Computed values

| Crystal | Symmetry | Method | ε(0) | measured |
|---|---|---|---|---|
| F3LiOTi | Pc, #7 | r2SCANh | 16.6 | - |
| As2Be2Mg | P-3m1, #164 | HSEsol | 17.4 | - |
| F6LuRbZn | Pnma, #62 | PBE0 | 8.8 | - |
| NaTaO3 | R3c | r²SCAN | 89.6 | NaTaO3 (Pnma): static permittivity = 113.8 (polycrystal, microwave measurement at 3.52 GHz) |
| MgIn3AsSe4 | R3m | r2SCAN+rVV10 | 8.9 | - |
| O4ScTa | I41/a, #88 | r2SCANh | 62.0 | - |
| Al6As2BiGa4Sb7 | P1, #1 | r2SCANh | 12.7 | - |
| Cu2Gd2La2O10Ti | P21/c, #14 | r2SCAN+U, with HSE06's ε∞ | 125.7 | - |
| MgO4SrZn2 | Pmn21, #31 | r²SCAN | 8.4 | - |
| B2Ba2O6Sr | C2/c, #15 | r2SCAN0 | 9.2 | - |
| LaGdCuTiO6 | P-1 | r2SCAN+U, with HSE06's ε∞ | 30.9 | - |
| AlN | Fm-3m, #225 | r²SCAN | 17.9 | AlN (P63mc): static permittivity = 9.1 (zero frequency) |
| Na3Ag2AuS3 | Fddd | r2SCANh | 6.9 | - |
| O16SiTi7 | R32, #155 | r2SCANh | 39.6 | - |
| CuLa2SSbSe4 | Pnma, #62 | r2SCAN+rVV10 | 42.1 | - |
| InGa2N3 | Cc | r2SCANh | 10.7 | - |
| AlGaOs | Fdd2, #43 | HSEsol | 39.9 | - |
| Cr3Cu6Mo4O24Rh | C2/c, #15 | r2SCAN, with HSE06's ε∞ | 29.5 | - |
| ordered Sn0.75Ge0.25S | R3, #146 | r2SCANh | 22.1 | - |
| Gd3O24Y13 | P1, #1 | r2SCAN, with HSE06's ε∞ | 12.8 | - |
| NaO6RhSmTa | P21/m, #11 | r²SCAN | 38.8 | - |
| AsBrTe | R3m, #160 | HSE06+D3 | 32.5 | - |
| Al4SiTe4 | I-4, #82 | HSEsol | 10.0 | - |
| O11Sc2Si4 | C2, #5 | r²SCAN | 8.5 | - |